Calculated properties

compound & space group & theory & remark & calculated energy gap including spin-orbit interaction [eV] & lab value \\
\hline
rhombohedral AlCr3VTe8 & R3m & r2SCAN+rVV10 & - & 0.00 & - \\
cubic ZnCr2Te4 & Fd-3m & r2SCAN+rVV10 & - & 0.00 & - \\
tetragonal SrIr2As2 & I4/mmm & r²SCAN & - & 0.00 & - \\
cubic Ca4Ir6O19 & I23 & r²SCAN & - & 0.00 & - \\
monoclinic Na3Nd2PaTe6 & C2/m & r2SCAN+rVV10 & 4f levels left out & 0.00 & - \\
tetragonal ThPt2B2C & I4/mmm & r²SCAN & - & 0.00 & band gap = 0 eV (a metal, no gap) \\
tetragonal USnTe & P4/nmm & r2SCAN+rVV10 & - & 0.00 & - \\
Ca4Bi6O13 & Amm2 & r²SCAN & - & 2.15 & band gap = 2.82 eV (powder, diffuse reflectance) \\